crystal, space group, system, method, remark, result, expt.
CaZn2Sb2, No. 164, -, PBE, -, unit cell dimension a 4.498 Å; lattice constant c 7.469 Å, a = 4.441 Å
Cu2BiSbS4, No. 31, -, PBEsol, -, unit cell dimension a 3.821 Å; unit-cell parameter b 6.081 Å; lattice constant c 14.16 Å, -
Na2PtC2(11-20), No. 164, 4.5 Å film, HSE06@PBE, -, conduction band minimum below the vacuum level 1.97 eV, -
Ag4BrI3, P3m1, "Se substituting for I (site 1 of 3), 1 in 12", WC, doubtful, net magnetic moment of the simulation cell (spin only) 0.480 μ_B; largest on-site spin moment 0.123 μ_B, -
Hg2ZnTe3(010), No. 44, 13.8 Å film, PBE, -, computed smallest direct gap 0.523 eV, -
WMoSi4, No. 12, -, PBEsol, -, average DOS within approximately ±0.2 eV of the Fermi level 0.087 states/eV per atom, -
In3Ga5Te2Se2S4, No. 156, -, LDA+SOC, doubtful: it includes the strain energy of another functional's geometry, mixing energy relative to In4TeSeS2 and Ga4TeSeS2 in the P3m1 structure 26.81 meV/atom, -
HfSSe, No. 156, "nanosheet, 1 layer", PBE+D3(BJ), -, ΔEf -1.42 eV per atom, -
WMoS4, No. 187, "V_Mo^{×}, 24-atom cell, from the pure elements", PBEsol, doubtful: it includes the strain energy of another functional's geometry, formation enthalpy 7.02 eV, -
Pb2SSe, No. 166, -, rev-vdW-DF2, doubtful: it includes the strain energy of another functional's geometry, ΔEf -0.63 eV per atom, -
Sr3Si6N2O12, No. 147, -, MACE-MPA-0+D3(BJ) (machine-learned potential), -, G_VRH 40.14 GPa; Young's modulus E in the Hill approximation 101.8 GPa; elastic tensor component C11 163.7 GPa; elastic tensor component C12 64.44 GPa; elastic tensor component C13 31.58 GPa; elastic tensor component C33 104.8 GPa, -
rock-salt SnAs, Fm-3m, "neutral As-on-Sn antisite, 32-atom cell, As-rich", PET-OMat-S (machine-learned potential), -, formation enthalpy 0.43 eV, -
Hf2TiC3, Immm, "(001) surface, 9.6 Å film", PBEsol, -, average DOS within approximately ±0.2 eV of the Fermi level 0.258 states/eV per atom, -
SiGe5N8, No. 166, -, PBEsol+D3, -, direction-averaged hole mass mh (harmonic mean) 0.771 mₑ, -
titanium orthosilicate(100), No. 65, 9.4 Å film, WC, -, IP 7.48 eV, -
BaBiO2Cl, Cmcm, "(100) surface, 8.7 Å film", r²SCAN, -, computed VBM–CBM gap 2.21 eV, "bulk BaBiO2Cl (Cmcm): band gap = 3.71 eV (powder, UV-vis diffuse reflectance)"
ZrSSe, No. 164, "nanosheet, 3 layers", rSCAN, -, computed smallest direct gap 1.459 eV, -
Fe3Pt6Ni2Ag, C2/m, -, WC, -, computed VBM–CBM gap 0.00 eV, -
hexagonal zinc telluride(10-10), No. 186, 11.3 Å film, Stillinger-Weber (force field), -, specific surface energy 0.62 J m⁻², "ZnTe (F-43m): surface energy = 0.56 J/m² ((110) face, fracture energy, fracture experiments)"
In2GaAlSbAs3, No. 25, -, LDA, -, ΔEf -0.23 eV per atom, -
InGaAl10As12, No. 38, -, r2SCAN+rVV10, -, direction-averaged hole mass mh (harmonic mean) 0.264 mₑ, -
zinc blende indium arsenide, No. 216, -, PET-MAD-S 1.6 (machine-learned potential), -, volume 28.4 Å^3/atom, volume = 27.79 Å³/atom (diffraction)
Ba3TaTi2O9, No. 123, "Ti_i^{×}, 30-atom cell, from the pure elements", MACE-MPA-0 (machine-learned potential), -, formation enthalpy 5.02 eV, -
CdZnSb3I(010), No. 9, 10.0 Å film, LDA, -, specific surface energy 0.64 J m⁻², -
Hf2SnTe6, No. 164, "In_Sn, 1 in 4", PBE+D3(BJ), -, "unit cell dimension a 3.948 Å; lattice constant c 19.73 Å; doped-site bond distance d_avg, averaged over the 6 nearest neighbours 2.924 Å; relative variation of the volume per atom -0.346 %", -
Ni8Ge5Si3, Pm, -, r²SCAN, -, average DOS within approximately ±0.4 eV of the Fermi level 0.292 states/eV per atom, -
ZrTi4N5, I4/m, "(001) surface, 4.3 Å film", r²SCAN, -, average DOS within approximately ±0.2 eV of the Fermi level 0.459 states/eV per atom, -
ScAlNb2O8, No. 21, -, r²SCAN, -, volume 12.3 Å^3/atom, -
BiSb7S6Se6, -, nanosheet, HSE06, doubtful, IP 5.71 eV, -
ilmenite-type LiNbO3, R-3, "(0001) surface, 9.5 Å film", optB88-vdW, -, specific surface energy 0.53 J m⁻², -
B32 LiZn, -, -, LDA, -, average DOS within approximately ±0.4 eV of the Fermi level 0.312 states/eV per atom, -
Nb2AsP, Pc, "(010) surface, 9.6 Å film", PBE, -, electron work function 3.99 eV, -